When a neutral B interstitial in ZrTaSi [P4/nmm] (24-atom cell) is calculated with r2SCAN+rVV10+SOC, the density of states within about 0.4 eV of the Fermi level is 0.401 states/eV per atom.

We ran LAK on a P-for-Te substitution (PTe) in PtSeTe [P2_1/m] (25% P doping) (remark: doubtful: it relaxed to a cell whose proportions differ from the given one's by over 8%) and found that its density of states within about 0.4 eV of the Fermi level is 0.229 states/eV per atom.

When a neutral Co monovacancy (VCo) in La7YCo3 [P3] (periodic cell with 33 atoms) is calculated with BLYP, the density of states within about 0.4 eV of the Fermi level is 1.269 states/eV per atom.

When a neutral C interstitial in HfZr3 [Pmm2] (32-atom cell) is calculated with GGA-PBEsol, the density of states within about 0.4 eV of the Fermi level is 1.010 states/eV per atom.

We ran HSE06 on Cr substituting for Si (9-fold site) in Pt2Si [P31m] (1 in 9) and found that its density of states within about 0.4 eV of the Fermi level is 0.209 states/eV per atom, its spin polarisation near the Fermi level is 9.87 %, its net spin moment of the cell is 3.202 μB and its largest spin moment on one atom is 3.116 μB.

We ran MS-PBEl on Hf6O [P-31m] and found that its density of states within about 0.4 eV of the Fermi level is 0.623 states/eV per atom.

When a Ni-for-Fe substitution (NiFe) in FeZn6 [Fm-3m] (substituted fraction x = 1/4) is calculated with GGA-PBEsol, the density of states within about 0.4 eV of the Fermi level is 0.392 states/eV per atom, the spin polarisation near the Fermi level is -7.10 %, the net spin moment of the cell is 3.891 μB and the largest spin moment on one atom is 1.362 μB.

We ran v2-sregTM on Tl substituting for Al (site 5 of 5) in La2AuAl7 [C222] (1 in 21) and found that its density of states within about 0.4 eV of the Fermi level is 0.360 states/eV per atom.

We ran r²SCAN on a neutral Zn vacancy (8-fold site) in Ca2Pt4Zn3Sn [P-4m2] (30-atom cell) and found that its density of states within about 0.4 eV of the Fermi level is 0.334 states/eV per atom.

We ran r²SCAN on a neutral Co monovacancy (VCo) (next to 6 Ga and 3 Hf) in Hf3Co2Ga4 [P3] (periodic cell with 27 atoms) and found that its density of states within about 0.4 eV of the Fermi level is 0.444 states/eV per atom.

When Mo7RuN8 [P3m1] is calculated with HISS, the density of states within about 0.4 eV of the Fermi level is 0.247 states/eV per atom.

We ran GGA-PBEsol on a neutral Rh vacancy in CdPtRh2O6 [Cmmm] (30-atom cell) and found that its density of states within about 0.4 eV of the Fermi level is 0.688 states/eV per atom.

When an Ag-for-Cu substitution (AgCu) in Au5CuBi [P4/mmm] (substituted fraction x = 1/4) is calculated with r²SCAN, the density of states within about 0.4 eV of the Fermi level is 0.339 states/eV per atom.

We ran optB88-vdW on YScSe2 [P-3m1] and found that its density of states within about 0.4 eV of the Fermi level is 0.660 states/eV per atom.

We ran GGA-PBEsol on Sc6N5 [C2/m] and found that its density of states within about 0.4 eV of the Fermi level is 0.243 states/eV per atom, its shear modulus (Hill average) is 136.0 GPa, its Young's modulus (Hill average) is 324.1 GPa, its Poisson's ratio (Hill average) is 0.191, its longitudinal speed of sound in a polycrystal is 9.238 km/s and its transverse speed of sound in a polycrystal is 5.707 km/s.

When a neutral Ni monovacancy (VNi) in TaNi2Al3 [P4/mmm] (periodic cell with 24 atoms) is calculated with GGA-PBEsol, the density of states within about 0.4 eV of the Fermi level is 0.370 states/eV per atom.

When gamma′-trinickel aluminide is calculated with r²SCAN, the density of states within about 0.4 eV of the Fermi level is 0.629 states/eV per atom, the spin polarisation near the Fermi level is -50.51 % and the largest spin moment on one atom is 0.329 μB. When it is measured, the ordered moment is 0.075 μB (cubic Cu3Au type (L1_2), for Ni, magnetisation).

When neutral La on the Cu site (LaCu) (4-fold site) in LaCu7O12 [Im-3] (periodic cell with 40 atoms) is calculated with GGA-PBEsol, the density of states within about 0.4 eV of the Fermi level is 0.445 states/eV per atom.

We ran rev-vdW-DF2 on Pt substituting for Au (site 4 of 4) in Au4In3Sn3 [P3m1] (8.33% Pt) and found that its density of states within about 0.4 eV of the Fermi level is 0.362 states/eV per atom.

We ran GGA-PBEsol on neutral Sb on the Ca site (SbCa) (3-fold site) in Ca5SbP2 [I4/mcm] (periodic cell with 32 atoms) and found that its density of states within about 0.4 eV of the Fermi level is 0.293 states/eV per atom.

When a vanadium-for-Pd substitution in Cu3Au-type PdCu3 (substituted fraction x = 1/8) is calculated with GGA-PBEsol, the density of states within about 0.4 eV of the Fermi level is 0.473 states/eV per atom, the spin polarisation near the Fermi level is 14.36 %, the net spin moment of the cell is 2.552 μB and the largest spin moment on one atom is 1.716 μB.

When a Mg-for-Al substitution (MgAl) in L12 titanium trialuminide (substituted fraction x = 1/24) is calculated with LDA, the density of states within about 0.4 eV of the Fermi level is 0.559 states/eV per atom.

We ran GGA-PBEsol on a Zn-for-Pd substitution (ZnPd) in La4PdAg3 [P4/mmm] (substituted fraction x = 1/4) and found that its density of states within about 0.4 eV of the Fermi level is 0.979 states/eV per atom.

When a neutral O interstitial defect (O_i) in SnPt3SSe7 [P3m1] (periodic cell with 48 atoms) is calculated with r2SCAN+D3(BJ), the density of states within about 0.4 eV of the Fermi level is 0.114 states/eV per atom.